Calculated properties

Formula & Space group & Case & experimental value & Method & Remark & Calculated band gap [eV] \\
\hline
BiSbSe2Te & R3m & - & BiSbSe2Te (alloy, R-3m): band gap 0.16 eV (300 K, onset of infrared transmittance) & HSE06@PBE & - & 0.96 \\
KSn3P3 & Pnma & - & - & DFT-PBEsol & - & 1.01 \\
Ba2ScTaS6(11-20) surface & R-3 & 10.6 Å slab & - & DFT-HSE06 & - & 1.66 \\
Pb5S4Se & R-3m & - & - & DFT-r2SCAN & - & 0.56 \\
ZrNbC2 & R-3m & - & - & DFT-PBEsol & - & 0.00 \\
zinc-blende CdTe & F-43m & (110) surface, 4.6 Å film & bulk CdTe (cubic, F-43m): band gap 1.44 eV (direct) & DFT-PBEsol & - & 1.98 \\
As4S2Se2BrCl3 & Pm & - & - & PBE+D3(BJ) & - & 1.23 \\
Te2GeO6 & P21/c & - & - & DFT-HSE06 & - & 5.06 \\
2H-TaS2 & P63/mmc & sheet, 1 layer & - & PBE+D3(BJ) & - & 0.00 \\
InBi & Immm & - & - & revPBE+D3(BJ) & - & 0.00 \\
Na3LiCu4O4 & Imm2 & - & - & PBEsol+U & - & 1.71 \\
In3P2Sb(100) surface & Imm2 & 8.7 Å slab & - & DFT-PBE & - & 1.04 \\
CdZn4Se5(11-20) surface & R3m & 4.0 Å slab & Cd0.2Zn0.8Se (alloy, zincblende, F-43m): band gap 2.37 eV (film, 300 K, spectroscopic ellipsometry) & DFT-PBEsol & - & 2.26 \\
ZnGeN2(11-20) surface & P3m1 & 6.4 Å slab & bulk ZnGeN2 (Pna21): band gap 3.2 eV & DFT-PBE & - & 0.41 \\
Mn3CuN & R-3m & - & - & DFT-r2SCAN & not the ground state & 0.00 \\
WMo2Si6(001) surface & C222 & 13.2 Å slab & - & DFT-r2SCAN & - & 0.00 \\